DFT results

With DFT-HSE06, we obtain for a (100) slab of BaHAt (space group P4/nmm, no. 129) (9.4 Å film) a computed smallest direct gap of 3.702 eV. With HSE12s, we obtain for a (100) slab of Al2Ga3N2P3 (space group I-4m2, no. 119) (7.2 Å film) (remark: doubtful: the cells may differ in a second way, such as a distortion that only some of them made, so their differences needn't come from the stated change) a computed smallest direct gap of 1.311 eV. With DFT-HSE06, we obtain for AgGaO2 (space group Pna21) a computed smallest direct gap of 1.909 eV. When it is measured, the band gap is 2.19 eV (powder). Calculations on HfP2O6F2 (space group P-3m1, no. 164) with HSE06+D3 yield a computed smallest direct gap of 6.740 eV. Calculations on a (11-20) slab of ZnCd2S2Te (space group P3m1, no. 156) (4.1 Å film) with HSE03+SOC yield a computed smallest direct gap of 2.877 eV. Calculations on a (11-20) slab of BiInTe2 (space group R3m, no. 160) (11.0 Å film) with HISS yield a computed smallest direct gap of 1.101 eV. Calculations on the (110) surface of NbWO4 (space group I41md) (9.8 Å film) with DFT-HSE06 (remark: doubtful) yield a computed smallest direct gap of 0.319 eV. Calculations on a (11-20) slab of SnTi2O6 (space group P-31m, no. 162) (10.0 Å film) with DFT (LDA) yield a computed smallest direct gap of 2.212 eV.